Within r2SCAN, InPd7 [I4/mmm, #139] is found to have a volume of 15 Å³ per atom.
Within r²SCAN+rVV10, the (001) surface of SbTe5 [P2/m] is found to have a γ_surf of 0.4 J m⁻².
Within r²SCAN+U, La5O12V2 [C2, #5] is found to have a crystallographic density Dx of 5.73 g/cm^3 and an energy relative to the most stable decomposition products of 26 meV/atom.
Within vdW-DF3-opt2, AlAsTe [Pnma] is found to have a magnetic moment per atom of 0.0 μ_B/atom.
InNaS2 [Pna21, #33] was studied in r2SCAN, where its formation energy per atom equals -1.1 eV per atom.
Within r2SCAN, a neutral v_N center in Hf3N4Y [P63/mmc, #194] is found to have a total magnetic moment difference (cell with one vacancy minus perfect cell) of 0.00 μB.
cementite-type PPd3(021) was studied in r2SCAN, where its work function Φ equals 4.9 eV.
Nb7Re [I4/mmm, #139] was studied in r2SCAN, where its crystallographic density Dx equals 9.94 g/cm^3, its energy relative to the most stable decomposition products equals 7 meV/atom, its E_coh equals 6.69 eV per atom and its DOS at EF equals 1.04 per eV per atom.
Within r2SCAN, a Mn_i center in Al2GeO5 [Pnnm, #58] (remark: with the framework broken) is found to have a Mn–host binding energy for a single guest atom of -1.40 eV.
Within r2SCAN, Fe6Ge6Nb [P6/mmm, #191] is found to have a theoretical Eg of 0.0 eV.
Within r2SCAN, Hf4N5 [I4/m, #87] is found to have a crystal elongation from the Wulff construction of 1.01, a flatness of the equilibrium crystal shape of 1, a largest {hkl} Wulff area fraction of 61 %, a weighted surface energy of the Wulff shape of 1.429 J m⁻², an E_f of a 5 nm nanoparticle of -1.693 eV per atom and a Wulff shape sphericity Ψ of 0.83.
Within HSE06, Ag2BeS3SeSn [Cm, #8] is found to have a theoretical Eg of 1.2 eV.
Within r2SCAN, La4O9Zn3 [Pnma, #62] is found to have a formation energy per atom of -2.9 eV per atom.
AlHo3N [Pm-3m, #221] was studied in r2SCAN, where its incompressibility equals 100 GPa.
The (110) surface of FeSi2 [Fm-3m] was studied in r2SCAN (remark: perhaps lowered by a distortion), where its γ_surf equals 1.5 J m⁻².
Within r2SCAN, Ti3TcZn2 [P-3m1] is found to have a volume of 15 Å³ per atom.
Within r²SCAN+rVV10, BaGe7P12 [R-3, #148] is found to have a crystallographic density Dx of 3.32 g/cm^3, an energy relative to the most stable decomposition products of 222 meV/atom and an E_coh of 3.66 eV per atom.
Within r2SCAN, Ag16AuGe7Hg8S32 [P1, #1] is found to have a crystallographic density Dx of 5.68 g/cm^3, an energy relative to the most stable decomposition products of 32 meV/atom, an E_coh of 2.98 eV per atom and a DOS at EF of 0.00 per eV per atom.
Within G0W0@r²SCAN, cubic pyrochlore calcium pyroniobate is found to have a theoretical G0W0 band gap of 3.61 eV. Measurements on Ca2Nb2O7 (phase not stated) find a band gap of 4.3 eV (powder).
Mo2O6Sc(20-1) [P21/c, #14] was studied in r2SCAN, where its work function Φ equals 5.0 eV.
Within r2SCAN, InSbSe [Pbam, #55] (temperature: 300, doping: 20) is found to have a theoretical signed energy gap Eg including SOC (negative for overlapping bands) of 0.83 eV.
BaSi6N8 [Imm2] was studied in G0W0@r²SCAN, where its theoretical G0W0 band gap equals 5.23 eV.
Within HSE06, tetragonal perovskite sodium metatantalate is found to have a theoretical direct gap Eg^dir of 4.27 eV. Measurements on NaTaO3 (Pnma) find an optical gap of 4.0 eV (at room temperature, from the onset of optical absorption).
Within r2SCAN, the (100) surface plane of jeppeite (potassium hexatitanate) is found to have a γ_surf of 0.7 J m⁻².